GeSnS2 [Amm2, #38] / RPA@r²SCAN / enthalpy of formation -0.4 eV per atom
Li4CaP2 [R-3m] / DFT (LDA) (remark: doubtful: it includes the strain energy of another functional's geometry) / enthalpy of formation -0.9 eV per atom
gallium arsenide (GaAs) [P42/mnm, #136] / DFT-r2SCAN / cell volume per atom 24 Å³/atom; vs experimental value: GaAs (F-43m): volume = 22.59 Å³/atom (diffraction)
Ta3HfV2C6 [P4mm, #99] / r²SCAN+SOC / enthalpy of formation -0.7 eV per atom